Young's modulus: calculated and measured

TlCl (Pm-3m)
- experiment: 24 GPa
- calculated, DFT (PBE): 20.9 GPa
- calculated, HSE06 hybrid DFT: 22.6 GPa
- calculated, PBE0: 23.7 GPa

permingeatite (Cu3SbSe4)
- experiment: 53 GPa (298 K)
- calculated, PBE0: 68.2 GPa
- calculated, HSE06 hybrid DFT: 68.9 GPa
- calculated, DFT-LDA: 63.3 GPa

insoluble anhydrite (CaSO4)
- experiment: 87 GPa (anhydrite)
- experiment: 79 GPa (anhydrite)
- calculated, DFT (PBEsol): 82.74 GPa
- calculated, r2SCAN meta-GGA: 87 GPa
- calculated, r2SCAN+rVV10: 89 GPa

Bi2Te3 (R-3m)
- experiment: 32.4 GPa (single crystal, bulk, nanoindentation)
- calculated, DFT-LDA: 65.15 GPa
- calculated, DFT (PBEsol): 53 GPa
- calculated, SevenNet-l3i5+D3(BJ) (machine-learned potential): 42.23 GPa

CaMoO4 (I41/a)
- experiment: 103 GPa
- calculated, PET-OMat-S+D3(BJ) (machine-learned potential): 92.02 GPa
- calculated, DFT-LDA: 101.1 GPa

B2 NiAl (Pm-3m)
- experiment: 190 GPa
- experiment: 188 GPa (B2, polycrystal, 298 K, stoichiometric)
- calculated, DFT (PBE): 186.9 GPa
- calculated, DFT (PBEsol): 205.8 GPa
- calculated, HSE06 hybrid DFT: 213 GPa

hexagonal VSi2
- experiment: 342.6 GPa (single crystal, Hill average of measured single-crystal elastic constants)
- experiment: 331 GPa
- calculated, DFT (PBEsol): 369.4 GPa
- calculated, DFT-LDA: 384.4 GPa
- calculated, r2SCAN meta-GGA: 379 GPa

Al (Fm-3m)
- experiment: 70 GPa (bulk)
- experiment: 69 GPa (wire)
- experiment: 70.6 GPa (99.5% purity)
- experiment: 68 GPa
- calculated, DFT-LDA: 91.99 GPa
- calculated, PBE0: 89.2 GPa
- calculated, DFT (PBE): 83.45 GPa